Simulation summary

* GaBiS3 in P21/m: r²SCAN+rVV10+SOC ΔEf -0.5 eV atom⁻¹
* tetragonal TiPd2Zn in I4/mmm: DFT (PBEsol) ΔEf -0.6 eV atom⁻¹
* tetragonal CaAg5In in I-4m2: DFT-LDA ΔEf -0.2 eV atom⁻¹
* rhombohedral Ba4N2HBr in R-3m, +1.5% (0001) biaxial strain: PET-OMat-S (machine-learned potential) cell volume per atom 28 Å³/atom
* gamma-TiCu, -2.4% (100) biaxial strain: r2SCAN meta-GGA cell volume per atom 14 Å³/atom; vs experiment: unstrained TiCu (P4/nmm): volume 14.22 Å³/atom (diffraction)
* trigonal Pt3Ag2 in P-3m1: DFT (PBEsol) cell volume per atom 16 Å³/atom
* monoclinic Cs2SrSn2SeS3 in Cm: r2SCAN meta-GGA electron effective mass 0.42 m₀
* monoclinic aluminum niobate in C2/m, -1% (001) biaxial strain: r2SCAN meta-GGA cell volume per atom 12 Å³/atom
* tetragonal Cs2Mg2PAs in P4mm: r2SCAN meta-GGA lowest zone-center optical phonon frequency (negative if imaginary) 58.43 1/cm, average lattice thermal conductivity at room temperature 2.276 W/(m K), in-plane (⊥ c) lattice thermal conductivity at room temperature 2.985 W/(m K), lattice thermal conductivity in the c direction at room temperature 0.856 W/(m K), κl,avg (300 K, no isotope scattering) 2.300 W/(m K)
* rhombohedral CdHg4S3Te2 in R3m: DFT (PBEsol) lowest zone-center optical phonon frequency (negative if imaginary) 16.57 1/cm
* orthorhombic ScGaAl3N5 in Imm2: DFT (PBEsol) lowest zone-center optical phonon frequency (negative if imaginary) 126.8 1/cm, mean clamped-ion dielectric constant 5.426, long-wavelength refractive index n∞ averaged over polarisation directions 2.329
* cubic magnesium sulfide (MgS) in F-43m: HSE06 hybrid DFT theoretical E_gap 4.5 eV
* triclinic Pb2HfZrO6 in P1, P = 6 GPa: HSE06 hybrid DFT theoretical E_gap 3.6 eV
* scheelite-type yttrium orthovanadate in I41/a: r2SCAN meta-GGA theoretical E_gap 3.1 eV; vs experiment: YVO4 (I41/amd): band gap 3.8 eV
* rhombohedral PbCrF6 in R-3, at the lattice parameters of PbMoF6: SevenNet-0 (machine-learned potential) (remark: without LO-TO splitting) highest Γ-point phonon frequency 416 1/cm
* tetragonal Ta4AlGe in I422: DFT (PBEsol) D(E) averaged from about 0.2 eV below to about 0.2 eV above EF 0.605 states/eV per atom, Hill-averaged shear modulus GH 112.5 GPa, Young's modulus (Voigt–Reuss–Hill average) 285.1 GPa, second-order elastic constant C11 314.8 GPa, second-order elastic constant C12 170.1 GPa, second-order elastic constant C13 129.8 GPa
* tetragonal Ir2Au in I4/mmm: HSE06 hybrid DFT ΔEf 0.3 eV atom⁻¹
* Pd3Ge in I4/mcm: HSE06 hybrid DFT cell volume per atom 15 Å³/atom
* tetragonal CaCo2BP in I4mm: MS-B86bl D(E) averaged from about 0.2 eV below to about 0.2 eV above EF 0.324 states/eV per atom
* Mg3BeSeTe3 in Pmm2: mBJ electron effective mass 0.32 m₀
* Sc3InN4 in Pm-3m, -2% uniaxial strain along [111]: DFT (PBEsol) cell volume per atom 11 Å³/atom
* rhombohedral CrMo3Ru2 in R-3m, -2.4% (11-20) biaxial strain: r2SCAN meta-GGA D(E) averaged from about 0.2 eV below to about 0.2 eV above EF 0.624 states/eV per atom, E(ε) − E(0) 25.32 meV/atom, avg. in-plane stress (+ = tension) -11.72 GPa
* trigonal Ga6P2As3Sb in P3m1: r2SCAN meta-GGA cell volume per atom 23 Å³/atom
* rhombohedral ScInN2 in R3m, -1.5% (0001) biaxial strain: r2SCAN meta-GGA lattice parameter a 3.454 Å, c-axis lattice parameter 17.18 Å, ρ 5.272 g/cc, mean distance to the closest neighbouring atom 2.109 Å, minimum first-shell distance around In 2.149 Å, largest In–ligand distance in the first coordination shell 2.171 Å
* BaNiO3 in P63mc, +1.6% uniaxial strain along [1-100]: HSE06 hybrid DFT theoretical E_gap 3.2 eV
* In2Te3 in I41md: PET-OMat-S (machine-learned potential) lowest zone-center optical phonon frequency (negative if imaginary) 27.48 1/cm
* trigonal MoAlSi in P3212: r2SCAN meta-GGA electrical resistivity at 300 K 47 μΩ cm
* hexagonal-diamond Ge in P63/mmc, -3% uniaxial strain along [1-100]: r2SCAN meta-GGA cell volume per atom 22 Å³/atom; vs experiment: unstrained Ge (Fd-3m): volume 22.64 Å³/atom (298 K, diffraction)
* tetragonal CGe2 in I41/amd: HSE06 hybrid DFT D(E) averaged from about 0.2 eV below to about 0.2 eV above EF 0.057 states/eV per atom
* monoclinic arsenic triselenide (As2Se3) in C2/m, -0.5% uniaxial deformation along [010]: r²SCAN+D3(BJ) E(ε) − E(0) 0.167 meV/atom, uniaxial tensile stress (negative in compression) -0.461 GPa
* tetragonal hafnium tetrachloride (HfCl4) in I41/amd: DFT (PBEsol) ΔEf -1.8 eV atom⁻¹; vs experiment: HfCl4 (P2/c): formation enthalpy -237 kcal/mol (298 K)
* rhombohedral In2Ga3P3Sb2 in R3m: MACE-MPA-0 (machine-learned potential) ΔEf -0.2 eV atom⁻¹